Computed values

Crystal & Space group & System & Theory & Remark & Result & expt. \\
\hline
trigonal ordered In$_{0.5}$Sc$_{0.5}$N & No. 156 & - & DFT (PBEsol) & - & elastic stiffness coefficient c$_{33}$ 158.4 GPa; elastic stiffness coefficient c$_{44}$ 48.50 GPa & - \\
cubic OsMgCa$_2$O$_6$ & No. 225 & - & MACE-MPA-0 (machine-learned potential) & - & B$_0$ 132 GPa & - \\
trigonal MoTiSe$_2$ & No. 164 & - & PET-OMat-S (machine-learned potential) & - & formation energy per atom -0.51 eV atom⁻¹ & - \\
B1 aluminum nitride & - & - & rev-vdW-DF2 & - & average volume per atom 8.4 A^3/atom & AlN (P63mc): volume 10.43 Å³/atom (diffraction) \\
tetragonal In$_2$NAs & No. 115 & cell parameters taken from In$_2$NP & r2SCAN meta-GGA & - & B$_0$ 108 GPa & - \\
tetragonal ordered Nb$_{0.5}$Ta$_{0.5}$W & No. 99 & - & PET-OMat-S (machine-learned potential) & without LO-TO splitting & highest optical phonon frequency at Γ 230 1/cm & - \\
orthorhombic ordered Sc$_{0.5}$Al$_{0.25}$In$_{0.25}$N & No. 69 & - & DFT (PBEsol) & - & density 5.467 g/cm3; average nearest-neighbor distance ⟨d$_{NN}$⟩ 2.176 Å; cell parameter a 6.249 Å; b-axis length 8.937 Å; length of lattice vector c 12.52 Å & - \\
hexagonal ordered W$_{0.5}$Mo$_{0.5}$NBr & No. 187 & at 5 gigapascals & PBE+D3(BJ) & - & average volume per atom 13.9 A^3/atom & - \\
alpha-tungsten(VI) oxide & No. 130 & - & DFT (PBE) & - & formation energy per atom -2.16 eV atom⁻¹ & WO3 (P21/c): formation enthalpy -201.4 kcal/mol \\
tetragonal PbSnO$_2$ & No. 129 & - & DFT-LDA & - & effective mass of electrons 0.26 m0 & - \\
tetragonal TlGaS$_2$ (thallium gallium disulfide) & No. 140 & - & DFT (PBEsol) & without LO-TO splitting & highest optical phonon frequency at Γ 370 1/cm & - \\
tetragonal RhLaGe$_3$ & No. 107 & -2.4% isotropic strain within the (110) plane & AM05 & - & near-Fermi-level density of states (DOS, window half-width ≈ 0.2 eV) 0.354 states/eV per atom & - \\
rhombohedral ordered LiZnP$_{0.5}$As$_{0.5}$ & No. 160 & +3.6% isotropic strain within the (0001) plane & AM05 & - & average volume per atom 17.3 A^3/atom & - \\
rhombohedral Au$_5$Sb & No. 155 & (0001) in-plane biaxial strain of +1.6%, no out-of-plane cell relaxation & PBE+D3(BJ) & - & near-Fermi-level density of states (DOS, window half-width ≈ 0.2 eV) 0.269 states/eV per atom & - \\
cubic AlRuCo & No. 216 & - & r2SCAN meta-GGA & - & formation energy per atom 0.13 eV atom⁻¹ & - \\
monoclinic ordered Li$_2$Ge$_{0.5}$Si$_{0.5}$Se$_3$ & No. 8 & - & PET-OMat-S (machine-learned potential) & - & B$_0$ 29 GPa & - \\
monoclinic Ni$_3$PtGe$_2$Si$_2$ & No. 6 & - & r2SCAN meta-GGA & - & formation energy per atom -0.42 eV atom⁻¹ & - \\
rhombohedral GaIn$_2$LuO$_6$ & No. 146 & - & DFT (PBE) & doubtful & length of lattice vector c 14.53 Å; average nearest-neighbor distance at the 6-coordinate Lu site 2.252 Å & - \\
tetragonal Ga$_2$InAs$_3$ & No. 119 & (001) in-plane biaxial strain of +1.6%, no out-of-plane cell relaxation & GFN1-xTB (tight binding) & - & energy relative to the unstrained structure 4.956 meV per atom; average in-plane stress (tensile positive) 1.945 GPa & - \\
MnS & P63/mmc & - & DFT-LDA & not the ground state; doubtful & mean Fermi speed 3.623 10⁵ m/s & - \\
monoclinic Ge$_3$Si$_2$C$_7$ & No. 8 & - & DFT (PBE) & - & cell parameter a 18.45 Å; b-axis length 2.865 Å; length of lattice vector c 5.080 Å; density 4.456 g/cm3; average nearest-neighbor distance ⟨d$_{NN}$⟩ 1.730 Å; interaxial angle β in the conventional cell 96.39 degrees & - \\
monoclinic InAl$_2$Ni & No. 10 & - & DFT (PBE) & - & average volume per atom 16.9 A^3/atom & - \\
ZrSiC2 & P3m1 & - & r2SCAN meta-GGA & - & formation energy per atom -0.18 eV atom⁻¹ & - \\
cubic Si (silicon) & No. 217 & at 2 gigapascals & GLLB-SC & - & calculated E$_{gap}$ 2.23 eV & Si (Fd-3m): band gap 1.14 eV (undoped) \\